Calculated properties

HISS run on Ti5Ge3 in P-31m, tin atom occupying a germanium lattice site, 1-in-18 replacement finished: density of states within about 0.4 eV of the Fermi level = 0.395 states/eV per atom
r²SCAN run on Sr8AsP5 in I-4, neutral strontium vacancy (site 2 of 2), 28 atoms per supercell finished: density of states within about 0.4 eV of the Fermi level = 0.900 states/eV per atom
HSE run on Mg2NiAg in Fm-3m, Cu substituting for Ag, 1 in 8 finished: density of states within about 0.4 eV of the Fermi level = 0.326 states/eV per atom
HSE run on Ba2TeH2 in I4/mmm finished: formation energy = -1.17 eV/atom
r²SCAN+D3(BJ) run on Ru2O5 in C2/c, nitrogen atom occupying an oxygen lattice site (site 3 of 3), 1-in-20 replacement finished: substitution energy = 2.95 eV
GGA-PBEsol run on W5MoIr5Cu in Pm, neutral tungsten vacancy (site 1 of 5), 24-atom supercell, referenced to the pure elements finished: formation energy = 3.40 eV
GGA-PBEsol run on RbMgRhCl6(11-20) surface in P312, film 6.2 angstroms in thickness finished: electron affinity = 5.78 eV
r²SCAN+rVV10 run on Zr3TiSeTe7 in P3m1, bismuth atom occupying a tellurium lattice site (site 6 of 7), 1-in-21 replacement finished: substitution energy = 1.66 eV
rev-vdW-DF2 run on TaRh2 in Cmmm, (010) surface, 17.9 Å film (remark: doubtful: it includes the strain energy of another functional's geometry) finished: surface energy = 2.92 J/m2
r²SCAN+SOC run on V15Rh in Pm-3m, tungsten atom occupying a vanadium lattice site (site 4 of 4), 1-in-30 replacement (remark: doubtful: it includes the strain energy of another functional's geometry) finished: substitution energy = -0.01 eV
GGA-PBEsol run on Sc2Ag3 in I4/mmm, neutral scandium vacancy, 25 atoms per supercell finished: density of states within about 0.4 eV of the Fermi level = 0.680 states/eV per atom
SCAN+rVV10 run on Bi3InSe6 in Cmc21 finished: theoretical band gap = 0.95 eV; vs measured: Bi1.5In0.5Se3 (alloy, R-3m): band gap 0.6 eV (film, optical)
GGA-PBEsol run on Y2PtTe in R-3m finished: theoretical band gap = 0.00 eV
HSE run on W2Rh9Ga in P4/mmm, tantalum atom occupying a tungsten lattice site, 1-in-8 replacement finished: density of states within about 0.4 eV of the Fermi level = 0.410 states/eV per atom
SG4 run on YScO3 in Pnma, La substituting for Y, 1 in 8 finished: theoretical widest gap near the Fermi level = 4.339 eV, theoretical gap between filled and empty levels = 4.339 eV; vs measured: YScO3 (amorphous): band gap 6.0 eV (film)
r²SCAN run on V2Pt9Ag in P4/mmm, neutral platinum vacancy (site 3 of 4), 24 atoms per supercell (remark: doubtful) finished: net spin moment of the cell = 3.15 μB
HSE run on ZrSi2 in Cmcm finished: density of states within about 0.4 eV of the Fermi level = 0.195 states/eV per atom
AM05 run on ZrTaIr2 in P4/mmm, ruthenium atom occupying an iridium lattice site, 1-in-16 replacement (remark: doubtful: it includes the strain energy of another functional's geometry) finished: substitution energy = 0.62 eV
PBEsol+DMFT run on Mn2GeI6 in P-31m, sheet, 2 layers (remark: not the ground state) finished: largest lasting moment of a d shell in the paramagnet = 4.876 μB, largest instantaneous moment of a d shell = 4.889 μB
SevenNet-l3i5 (machine-learned potential) run on Fe6CoPt2Ni in P4mm (remark: without LO-TO splitting) finished: highest zone-center phonon frequency = 323 cm-1
MS-PBEl run on AgAl in Fd-3m finished: density of states within about 0.2 eV of the Fermi level = 0.289 states/eV per atom
GGA-PBEsol run on YRu2GeSi, thin (100)-oriented layer, ~8 Å thick, outermost Ru replaced by Co finished: density of states within about 0.2 eV of the Fermi level = 0.720 states/eV per atom, spin polarisation near the Fermi level = -14.31 %, largest spin moment on one atom = 0.796 μB
HSE run on La2Au4ZnGa3 in C222, zirconium atom occupying a lanthanum lattice site, 1-in-6 replacement (remark: doubtful: it includes the strain energy of another functional's geometry) finished: substitution energy = 2.14 eV
LDA run on CsLiPbSe2, thin (001)-oriented layer, about 10 Å thick, orientation given in the ordered crystal's axes, with rubidium in place of the outermost cesium finished: electron affinity = 2.76 eV
SCAN+rVV10 run on TiMo2Se2Te4 in P3m1, antimony atom occupying a tellurium lattice site (site 2 of 4), 1-in-16 replacement (remark: doubtful: the moment doesn't fit the electron count, so bands are partly filled on this k-mesh) finished: net spin moment of the cell = 1.125 μB, largest spin moment on one atom = 0.161 μB
optPBE-vdW run on ZrTi2SnSe8 in P2/m, 2D form, 1 monolayer finished: formation energy = -0.87 eV/atom
r²SCAN run on MgCd2S2Te in P3m1 finished: theoretical smallest direct gap = 0.617 eV
OFR2 run on Cu7Zn in Fm-3m, gold atom occupying a zinc lattice site, 1-in-4 replacement finished: density of states within about 0.4 eV of the Fermi level = 0.294 states/eV per atom
r²SCAN run on CsCuBr3 in I4/mmm, neutral Br vacancy (site 1 of 2), 30-atom cell finished: largest spin moment on one atom = 0.290 μB
HSE run on CdHgSeTe in P2, aluminum atom occupying a cadmium lattice site (next to 1 Se and 3 Te), 1-in-6 replacement finished: theoretical widest gap near the Fermi level = 0.308 eV, theoretical gap between filled and empty levels = 0.000 eV
GGA-PBEsol run on Si2GeSn in Ama2, (100) surface, 8.0 Å film, hydrogen-capped finished: electron affinity = 3.66 eV
HSE run on Hf2Co4Ga3 in C2/m, (010) surface, 4.3 Å film finished: net magnetic moment = 0.44 μB/atom